Computed values

PET-OMAD-S (machine-learned potential) gives MoSi2-type AlAu2 [I4/mmm] an atomic volume of 16.1 A^3/atom.
MACE-MPA-0 (machine-learned potential) predicts that SrBeAsH [P3m1] has a lowest optical phonon frequency at Γ (imaginary shown as negative) of 138.1 cm⁻¹.
PBEsol predicts that K3Lu3Se4S2 [C2/m] has an orientationally averaged effective hole mass (harmonic average) of 0.407 m_e, a shear modulus (VRH average) of 25.48 GPa, a polycrystalline Young's modulus (Hill) of 63.59 GPa, a Γ-point frequency of the computational cell's topmost phonon branch of 245.2 cm⁻¹, a ΔH_mix relative to KLuSe2 (P-3m1) and KLuS2 (P-3m1) of 4.133 meV atom⁻¹ and an isotropic Poisson ratio (VRH) of 0.247.
PET-MAD-S 1.6 (machine-learned potential) predicts that ordered Hf0.2Zr0.8 [Immm] (+2% biaxial strain parallel to (010)) (remark: without LO-TO splitting) has a highest optical phonon frequency at Γ of 169 cm⁻¹.
HISS predicts that SrMgZnGa2 [I-4m2] (-0.75% biaxial strain parallel to (110)) has a density of states N(E) averaged over approximately E_F ± 0.2 eV of 0.359 states/eV per atom, a total energy per atom referenced to zero strain of 0.727 meV atom⁻¹ and a direction-averaged in-plane stress σ_ip (positive for tension) of -0.780 GPa.
PBEsol gives SrPbTeO6 [P312] a mean long-wavelength refractive index of 1.993.
LDA predicts that GaAl4P2As3 [I-4m2] (uniaxial strain ε = -1.5% along [110]) has a total energy per atom referenced to zero strain of 1.241 meV atom⁻¹ and a uniaxial tensile stress (negative in compression) of -1.218 GPa.
r²SCAN gives CaMoO4 [P2/c] (remark: without LO-TO splitting) a highest optical phonon frequency at Γ of 881 cm⁻¹. Measurements on CaMoO4 (I41/a) find a highest zone-centre phonon of 877 cm⁻¹ (Raman spectroscopy).
r²SCAN gives Hg4ZnSSe4 [R3m] a formation enthalpy of -0.35 eV/atom.
SOGGA gives PtCd2 [Fm-3m] an atomic volume of 21.0 A^3/atom.
HSE06 predicts that PtNi2Al3 [P4/mmm] has a formation enthalpy of -0.84 eV/atom.
PBEsol predicts that Ca4Pt2FeNiN2 [I4/mmm] (+0.8% biaxial strain in the (001) plane) has a magnetic moment per atom of 0.13 Bohr magnetons per atom.